Computed values

According to DD-RSH-CAM, β-cristobalite SiO2 (space group I-42d) (+4.5% biaxial strain in the (100) plane) has a theoretical min. direct gap of 10.69 eV. As measured, unstrained SiO2 (P42/mnm) has an optical gap of 8.75 eV (single crystal, 290 K, optical absorption threshold).

At the vdW-DF3-opt2 level, BaGeHIn (space group No. 156) shows a theoretical E_gap of 0.32 eV.

According to r²SCAN, KLi2Sb (space group No. 166) has an enthalpy of formation of -0.70 eV per atom.

According to HSE06, YC3O6H3 (space group No. 160) has a theoretical min. direct gap of 5.870 eV.

At the PBEsol level, TiAu2 (space group I4/mmm) (-1.2% biaxial strain in the (100) plane) shows an average volume per atom of 16.4 Å³/atom. Experiment gives unstrained TiAu2 (I4/mmm) a volume of 16.74 Å³/atom (diffraction).

According to PBEsol, CaZn2Al2 (space group P4/mmm) has an in-plane ρ0 × λ (⊥ c) of 11.78 10⁻¹⁶ Ω m², a ρλ along the c-axis of 15.98 10⁻¹⁶ Ω m², a νH of 0.219, a longitudinal wave velocity of the polycrystalline aggregate of 5.729 km/s, an isotropic aggregate VS of 3.435 km/s and a Debye temperature from elastic wave velocities of 426.1 K.

According to HSE06, Y5ScWO12 (space group P1) has a theoretical E_gap of 4.80 eV.

At the r2SCAN+SOC level, L10 FePt (space group P4/mmm) shows a magnetic moment of 1.76 μB per atom. In the lab, it shows a net moment of 1.7 μB/atom.

According to GW (G0W0@PBEsol), Mn3Fe (space group Pm-3m) has a density of states N(E) averaged over approximately EF ± 0.4 eV of 1.497 states/eV per atom.

At the PBEsol level, PtRh2Ru (space group No. 119) (under uniaxial strain of +1% in the [001] direction) shows an average volume per atom of 13.9 Å³/atom.

At the PBEsol level, BrCl2HNa4 (space group No. 10) shows a theoretical E_gap of 3.80 eV.

At the HSE06 level, LaSi3Zr (space group No. 194) shows a theoretical E_gap of 0.00 eV.